{"formula": "CaZnTaN3", "sg": "Cc", "xc": "HSE06, of the electrons alone, at long wavelengths", "optical birefringence": 0.076, "index of refraction (n)": 2.286}
{"formula": "alpha-trimagnesium diantimonide", "case": "temperature: 300", "xc": "r²SCAN+rVV10", "phonon thermal conductivity along the c axis at 300 K from r2SCAN Boltzmann transport calculations [W/(m K)]": 1.60, "measured": "thermal conductivity = 2.08 W/(m K) (295 K)"}
{"formula": "monoclinic hafnium(IV) oxide", "xc": "PBE0", "magnetic moment [Bohr magnetons per atom]": 0.0}
{"formula": "Sr4CdSi7", "sg": "C2", "xc": "r2SCAN meta-GGA", "formation energy [eV atom⁻¹]": -0.4}
{"formula": "(NOF2)(BF4)", "sg": "C2", "xc": "HSE06 hybrid DFT", "calculated band-gap energy [eV]": 4.0}
{"formula": "MgZn5Be4S10", "sg": "Cm", "xc": "r2SCAN meta-GGA", "bulk modulus B0 [GPa]": 82}
{"formula": "Sb2Se2S", "sg": "P63mc", "xc": "r²SCAN+rVV10", "rigidity modulus [GPa]": 21, "Young modulus [GPa]": 52}
{"formula": "CuMg2AlTe4", "sg": "I-42m", "xc": "r²SCAN+rVV10", "magnetic moment [Bohr magnetons per atom]": 0.0}